Simulation summary

At the r²SCAN+rVV10 level, CsYRh2Te6 (P-31m) shows a magnetic moment of 0.00 Bohr magnetons per atom. According to DFT-r2SCAN, U$_{2}$Si (P6/mmm) has a magnetic moment of 0.00 Bohr magnetons per atom. At the DFT-r2SCAN level, Be$_{2}$TiScSi$_{2}$ (P$\bar{3}$m1) shows a magnetic moment of 0.00 Bohr magnetons per atom. According to DFT-r2SCAN, CsLiMoP2 (I-4m2) has a magnetic moment of 0.00 Bohr magnetons per atom. According to DFT-PBE, MgB$_{2}$H$_{2}$ (P$\bar{3}$m1) has a magnetic moment of 0.00 Bohr magnetons per atom. At the DFT-r2SCAN level, Ba$_{3}$AsAt$_{3}$ (P2$_{1}$/m) shows a magnetic moment of 0.00 Bohr magnetons per atom. According to DFT-r2SCAN, Cr$_{2}$MnS$_{4}$ (Pm) has a magnetic moment of 1.21 Bohr magnetons per atom. Experimentally, Cr2MnS4 (Fd-3m) has a net moment of 0.176 μB/atom (roughly, in a non-collinear structure of the Yafet–Kittel type, at 1.8 K, by SQUID magnetometry, on a single crystal). At the r²SCAN+D4 level, SbCH$_{3}$Cl$_{2}$ (P2$_{1}$/m) shows a magnetic moment of 0.00 Bohr magnetons per atom. At the DFT-r2SCAN level, FeTlSe$_{2}$ (P3m1) shows a magnetic moment of 0.00 Bohr magnetons per atom. At the DFT-r2SCAN level, VFeNiZn (F-43m) shows a magnetic moment of 0.00 Bohr magnetons per atom. According to DFT-PBE, PbF$_{2}$ (P6$_{3}$/mmc) has a magnetic moment of 0.00 Bohr magnetons per atom. According to r²SCAN+U, Mo$_{2}$FeCsO$_{8}$ (P$\bar{3}$m1) (remark: the magnetic order is undecided) has a magnetic moment of 0.00 Bohr magnetons per atom. At the r²SCAN+rVV10 level, FeEu$_{2}$O$_{4}$ (I4/mmm) shows a magnetic moment of 1.24 Bohr magnetons per atom. According to DFT-r2SCAN, Si$_{3}$ON$_{3}$H (Pm) has a magnetic moment of 0.00 Bohr magnetons per atom. At the DFT-r2SCAN level, Al$_{2}$InRb (C2) shows a magnetic moment of 0.00 Bohr magnetons per atom. At the r²SCAN+rVV10 level, ZrRaSe$_{3}$ (Pm$\bar{3}$m) shows a magnetic moment of 0.00 Bohr magnetons per atom.